Calculated properties

TiO2 in P42/mnm, on the lattice of SnO2 by LAK => calculated smallest direct gap 1.885 eV [experimental value: unstrained TiO2 (rutile, P42/mnm): smallest direct gap = 3.2 eV]
germanium monosulfide in No. 216 by r2SCAN (remark: doubtful: it includes the strain energy of another functional's geometry) => formation energy 0.1 eV per atom [experimental value: GeS (Pnma): formation enthalpy = -69 kJ/mol (298 K)]
WTa2C3 in No. 12, (001) in-plane biaxial strain of -1% by PET-OMAD-S (machine-learned potential) => volume 11 Å³ per atom
PdPt3Ir2Si3 in No. 38 by MACE-MPA-0 (machine-learned potential) => formation energy -0.5 eV per atom
InGaSe2 in P-6m2, -0.8% biaxial strain in the (0001) plane by PBEsol+D3(BJ) => hole mass (harmonic mean over directions) 0.225 m_e
AsSbSeTe2, 2D sheet by HSE06 (remark: doubtful) => electron affinity 4.9 eV
8H-zinc sulphide, (0001) in-plane biaxial strain of -2% by HSE06@PBE => calculated band gap 3.2 eV [experimental value: unstrained ZnS (8H, P63mc): band gap = 3.83 eV]
GaFeTl2F7 in No. 74 by PBE+U => lattice constant a 7.767 Å, lattice constant b 11.17 Å, lattice constant c 8.368 Å
ZnMgSi2O6 in No. 8, [010] axis strained uniaxially by +2% by rigid-ion Morse (force field) => volume 10 Å³ per atom
Ba2C in No. 166 by r²SCAN+D3(BJ) => mean Fermi velocity 1.599 10⁵ m/s
W3HfC2 in No. 194 by PBEsol => volume 13 Å³ per atom
ZrSiC2 in No. 186, (0001) plane strained biaxially by +3%, remaining dimensions unchanged by PBEsol => calculated band gap 0.9 eV
Sn2GeS3 in No. 164 by PBEsol => lowest optical phonon at the zone centre (negative if imaginary) -54.31 cm⁻¹
GeAsSe, 2D sheet, isotropic in-plane strain of +2% by PBEsol => electron affinity 4.0 eV
zinc metastannate in No. 161, (0001) in-plane biaxial strain of +1% by LDA => mean electron effective mass 0.16 electron masses
NaBiTi2O6 in P4mm by r2SCAN (remark: doubtful: it relaxed to a cell whose proportions differ from the given one's by over 8%) => volume 12 Å³ per atom
lanthanum scandate in No. 156, external pressure of 2 GPa by PBEsol => volume 13 Å³ per atom [experimental value: LaScO3 (Pnma) at ambient pressure: volume = 13.31 Å³/atom (diffraction)]
SnGeSi in Imm2, +3% uniaxial strain along [100] by PBEsol => calculated band gap 0.0 eV
NbZrSr2O6 in No. 123, external pressure of 4 GPa by PBE => density of states within about 0.2 eV of the Fermi level 0.222 states/eV per atom
CoFe2 in Fmmm, -3% biaxial strain in the (001) plane, other dimensions held by r2SCAN => net magnetic moment 2.4 μB per atom
Cr4CaBa3O12 in No. 1 by PBE+U => lattice constant a 5.589 Å, lattice constant b 5.603 Å, lattice constant c 7.872 Å
AlGaInP3 in No. 156, (0001) in-plane biaxial strain of -1% by PBE => volume 22 Å³ per atom
Al2RhLi in No. 225, (001) in-plane biaxial strain of +1% by PBEsol => calculated band gap 0.0 eV
Al4NiIr2Mn in No. 65 by SevenNet-l3i5 (machine-learned potential) => formation energy -0.7 eV per atom
NbW2C3 in P-6m2, P3m1 order with 33% unlike pairs by PW91 => formation energy -0.1 eV per atom
In4CdMgO8 in No. 216, -3% [110] uniaxial strain, lateral dimensions fixed by PBEsol (remark: doubtful) => hole mass (harmonic mean over directions) 3.687 m_e, energy relative to the unstrained cell 8.971 meV/atom
HfAuGa in P-6m2, +4.5% biaxial strain in the (0001) plane by vdW-DF-C09 (remark: doubtful) => volume 19 Å³ per atom
elpasolite LuLiCs2Cl6 by PET-OMat-S (machine-learned potential) => volume 29 Å³ per atom
wurtzite GaP in P63mc by SevenNet-0 (machine-learned potential) => volume 21 Å³ per atom [experimental value: GaP (F-43m): volume = 20.24 Å³/atom (diffraction)]
GaIn2PSb2 in No. 119, [001] axis strained uniaxially by -2% by r2SCAN => energy relative to the unstrained cell 1.970 meV/atom, uniaxial stress, positive in tension -1.044 GPa
Ni3CoSi8 in No. 47, (001) in-plane biaxial strain of -1% by PBE => lattice constant a 3.791 Å, lattice constant b 5.346 Å, lattice constant c 7.719 Å, density 4.879 g/cm³, mean distance to the nearest neighbour 2.320 Å, shortest distance from Co to its first shell of neighbours 2.314 Å
Mo in Im-3m by rev-vdW-DF2 => elastic constant C44 99.75 GPa, Poisson's ratio (Hill average) 0.306, longitudinal speed of sound in a polycrystal 6.486 km/s, transverse speed of sound in a polycrystal 3.432 km/s, elastic Debye temperature 455.4 K [experimental value: C44 = 109 GPa (body-centered cubic, quoted earlier experiment), Poisson's ratio = 0.32, longitudinal speed of sound = 6.552 km/s (cubic, 0 K), transverse speed of sound = 3.4 km/s (293 K), Debye temperature = 450 K (low-temperature value)]